BaLa2S4 [C2/m] by r²SCAN+rVV10 -> cell volume per atom 29.4 Å3/atom
CsNbTeO6 [Ima2] by r2SCAN meta-GGA -> cell volume per atom 15.4 Å3/atom
double perovskite Ba2FeMoO6 by r2SCAN meta-GGA -> calculated energy band gap 0.00 eV
Ra2AcSbO6 [P2_1] by HSE06 hybrid DFT -> cell volume per atom 17.5 Å3/atom
Cs3AgF6 [I4/mmm] by HSE06 hybrid DFT -> calculated energy band gap 2.05 eV
MnGeTe2 [R-3m] by DFT (PBE) -> formation energy -0.05 eV atom⁻¹
K2GeAs2 [Ibam] by HSE06 hybrid DFT -> calculated direct band gap 1.70 eV
BeCN2 [Cm] by DD-r²SCANH -> excess of the smallest direct bandgap over the fundamental bandgap at the DD-r2SCANH level 0.94 eV
TiCo2Si3 [P6/mmm] by r2SCAN meta-GGA -> cell volume per atom 12.3 Å3/atom
NaPbIF2 [P2_1/m] by HSE06+D3 -> calculated direct band gap 4.51 eV, density 5.72 g/cm³, energy relative to competing phases 52 meV/atom
MgB4O6(OH)2 [P2] by HSE06+D3 -> formation energy -2.26 eV atom⁻¹
Ta3ReS6 [Pm] by r2SCAN meta-GGA -> magnetic moment 0.00 μB/atom
PtI3Cl [P-1] by r²SCAN+rVV10 -> formation energy -0.28 eV atom⁻¹
Lu2O2S [P-3m1], shells: O 2p S 3p by PBE-1/2 on O 2p and S 3p -> electronic band gap (PBE-based GGA-1/2, corrected orbitals: O 2p, S 3p) 5.04 eV; vs observed: optical gap 4.48 eV (at an unstated temperature, by diffuse reflectance, on a powder)
Eu2HfO4Cl2 [I4/mmm] by the free ion's multiplets -> theoretical free-ion effective moment per f ion at 300 K 3.1 μ_B
ureyite (NaCrSi2O6) by r²SCAN+U (remark: the magnetic order is undecided) -> magnetic moment 0.30 μB/atom
Na3FeO4 [C2/m] by r²SCAN+U -> density 3.64 g/cm³, D(EF) 0.258 per eV per atom
Fe2PdP [I-42m] by r2SCAN meta-GGA -> calculated energy band gap 0.00 eV
NiVS2 [P2/c] by r2SCAN meta-GGA -> calculated energy band gap 0.05 eV
Ge(SeO3)2 [P21/c] by DFT (PBE) -> density 4.31 g/cm³, energy relative to competing phases 39 meV/atom, E_coh per atom 4.07 eV atom⁻¹; vs observed: density 4.336 g/cm³ (α, monoclinic, single crystal, X-ray density from lattice parameters)
Tl2ZnBr4 [P42/mcm] by DD-r²SCANH with spin-orbit coupling -> excess of the smallest direct bandgap over the fundamental bandgap at the DD-r2SCANH level 0.20 eV
FeAl3O6 [R32] by r²SCAN+U -> max. atomic moment 3.89 μ_B, spontaneous magnetization 0.00 T, ferromagnetic stabilization energy relative to the lowest competing magnetic order -127.6 meV per magnetic atom
Eu2AlF7 [P-1] by DFT (PBE) -> cell volume per atom 14.8 Å3/atom
MoN2Br2 [C2/m] by rev-vdW-DF2 -> magnetic moment 0.00 μB/atom
Fe3Sb4O6F6 [R3m] by a test of r²SCAN+U's magnetic order (no splitting calculated) -> HSE06 mean altermagnetic band splitting 0.000 eV
MgZrPt2Sb2 [P-4m2] by HSE06 hybrid DFT -> calculated direct band gap 0.44 eV
Ca(HF2)2 [I-42d] by DFT (PBE) -> calculated energy band gap 7.34 eV
Li12Zn5Al3 [R3m] by DFT (PBE) -> density 2.62 g/cm³, energy relative to competing phases -6 meV/atom, E_coh per atom 1.95 eV atom⁻¹, D(EF) 0.29 per eV per atom
Rb2Mn2O3(TeO3)2 [R3m] by r²SCAN+U -> max. atomic moment 2.64 μ_B, spontaneous magnetization 0.00 T, ferromagnetic stabilization energy relative to the lowest competing magnetic order -35 meV per magnetic atom
Mn5Sb2O12 [R-3] by r2SCAN meta-GGA -> density 5.67 g/cm³, E_coh per atom 4.76 eV atom⁻¹
LaLuAl2O6 [R3] by r2SCAN meta-GGA -> density 7.32 g/cm³, energy relative to competing phases 58 meV/atom, E_coh per atom 6.81 eV atom⁻¹
orthorhombic YFeO3 [Pnma] by r²SCAN+rVV10 -> cell volume per atom 11.1 Å3/atom; vs observed: volume 11.19 Å³/atom (diffraction)